Simulation summary

## CaTe in Pm-3m
r²SCAN+rVV10 results
average volume per atom: 29.6 Å³ per atom
experimental value: CaTe (Fm-3m): volume 31.93 Å³/atom (diffraction)

## trigonal Sr4SnTe5 in P-3m1
r²SCAN+rVV10 results
average volume per atom: 36.3 Å³ per atom

## monoclinic CaGa2O4
DFT-r2SCAN results
average volume per atom: 13.2 Å³ per atom
experimental value: volume 13.29 Å³/atom (diffraction)

## DyHg7 in I4/mmm
DFT-r2SCAN results
remark: 4f moments left out
net magnetic moment μ: 0.00 μB per atom

## ilmenite-type LiTaO3
r²SCAN+U results
shear modulus G: 40 GPa
Young's modulus: 105 GPa
experimental value: LiTaO3 (R3c): Young's modulus 200 GPa (approximate value); LiTaO3 (trigonal, R3c): shear modulus 92.02 GPa (298 K, Hill average of single-crystal elastic constants)

## SnTe2 in P-3m1, (0001) surface
r²SCAN+rVV10 results
surface energy: 0.19 J/m2

## NaBaBr3 in Pnma
DFT-r2SCAN results
thermal-conductivity-weighted median phonon mean free path at 300 K from r2SCAN BTE calculations: 4.3 nm
4ph scattering rate Γ_4ph normalised by the total rate for heat-carrying modes at 300 K (BTE with r2SCAN force constants): 17.0 %

## monoclinic ScAlBr4Cl2 in C2, (001) surface
r²SCAN+rVV10 results
surface energy: 0.09 J/m2

## tetragonal TbNbO4 in I41/amd
DFT-r2SCAN results
bulk elastic modulus: 139 GPa

## hexagonal CaC6 in P6/mmm, spin-orbit: if heavy
anisotropic Eliashberg theory in r²SCAN results
T_c (anisotropic Eliashberg, r2SCAN, any SOC correction included): 19.9 K

## rhombohedral Na2Mg2N in R-3m
DFT-r2SCAN results
theoretical band gap E_g: 0.00 eV

## orthorhombic MnSeO3 in Pnma
r²SCAN+U results
net magnetic moment μ: 0.00 μB per atom